r2SCAN+D4 run on Ga2TeSe (P-3m1) finished: volume = 27.7 Å³/atom
revPBE run on luzonite-type Ga3InN4 finished: volume = 13.2 Å³/atom
PBEsol run on La2RuAlO6 (P4/mmm), at 3 GPa finished: volume = 11.3 Å³/atom
LDA run on Sc4CuAgAl2 (P4/mmm), -2% biaxial strain in the (001) plane finished: volume = 17.9 Å³/atom
PBEsol run on AlGaIn2O6 (R3), [0001] axis strained uniaxially by +2% finished: volume = 10.7 Å³/atom
PBEsol run on Ag3Pd3Sn2 (Pmm2) finished: volume = 16.7 Å³/atom
PBEsol run on BaInP (I41md), at 3 GPa finished: volume = 27.1 Å³/atom
PBEsol run on Nb2O6SnSr (P4/mmm) finished: volume = 13.2 Å³/atom
GFN1-xTB (tight binding) run on SiSn (P63/mmc) (remark: doubtful: it relaxed to a cell whose proportions differ from the given one's by over 8%) finished: volume = 18.9 Å³/atom
PW91 run on NaIn2 (I4/mmm) finished: volume = 27.2 Å³/atom
TPSS run on wurtzite GaP (P6_3mc) finished: volume = 20.6 Å³/atom; vs measured: GaP (F-43m): volume 20.24 Å³/atom (diffraction)
PET-MAD-S 1.6 (machine-learned potential) run on Au4GaLa2Sb (R-3m) finished: volume = 23.0 Å³/atom
rev-vdW-DF2 run on FeCo3 (Pmm2), +0.5% biaxial strain in the (001) plane finished: volume = 10.8 Å³/atom
LAK run on half-Heusler BiLuPt finished: volume = 25.3 Å³/atom
PBE run on AlLuO8Ta2 (P2) finished: volume = 11.6 Å³/atom
PBE run on MoRe (P3m1), at 16 GPa finished: volume = 14.7 Å³/atom
GFN1-xTB (tight binding) run on thiospinel CuS4Ti2 (Fd-3m), biaxially strained by +1% in the (001) plane finished: volume = 18.0 Å³/atom; vs measured: unstrained CuS4Ti2 (Fd-3m): volume 17.89 Å³/atom (293 K, diffraction)
PBEsol run on t-O2Zr finished: volume = 11.0 Å³/atom; vs measured: volume 11.13 Å³/atom (diffraction)
PBE run on NiPt (Pm-3m) finished: volume = 13.3 Å³/atom
LAK run on Mo3W4 (Fmmm), biaxially strained by +1% in the (001) plane finished: volume = 16.6 Å³/atom
r2SCAN run on Nb2CAl (R-3m) finished: volume = 14.8 Å³/atom
LDA run on As2Be2Mg (P-3m1) finished: volume = 15.2 Å³/atom
r2SCAN run on CrF2 (P21/c) finished: volume = 13.0 Å³/atom; vs measured: volume 12.96 Å³/atom (diffraction)
PBEsol run on Cd3Se2Te (P3m1) finished: volume = 30.7 Å³/atom